Calculated properties

HgK2Br3Cl in Cm, monoclinic | r2SCAN+SOC | formation energy -1.5 eV per atom
FeNb3 in Fm-3m, cubic | RPA@r2SCAN | formation energy 0.0 eV per atom
RuMo2V3 in P4/mmm, tetragonal | TPSS | density of states within about 0.2 eV of the Fermi level 0.701 states/eV per atom
Ga7Sb5As2 in R3m, rhombohedral | vdW-DF3-opt2 | calculated band gap 0.0 eV
Nb3TaBC3 in Cm, monoclinic | DFT (PBEsol) | formation energy -0.2 eV per atom
Cu2GeSSe2 in Cmc2_1, orthorhombic | DFT (r2SCAN) | electron effective mass 0.07 electron masses
Ga2Hf2La in I4/mmm, tetragonal | DFT (r2SCAN) | calculated band gap 0.0 eV
NbTiHfSe6 in R3, rhombohedral | OFR2 | density of states within about 0.4 eV of the Fermi level 0.481 states/eV per atom
In2Ni4ScLa in P-6m2, hexagonal | PET-OMat-S (machine-learned potential) | lowest optical phonon at the zone centre (negative if imaginary) 70.21 cm⁻¹
CuNb2CS2 in P3m1, trigonal | TPSS | formation energy -0.7 eV per atom
NiAuSn2 in P-3m1 | DFT (r2SCAN) | lattice constant a 4.123 Å | lattice constant c 5.309 Å | density 10.48 g/cm³ | mean distance to the nearest neighbour 2.635 Å; vs lab value: a = 4.124, c = 5.292 Å (single crystal, X-ray diffraction)
Be4SO3 in Amm2, orthorhombic | DFT (PBEsol) | volume 9 Å³ per atom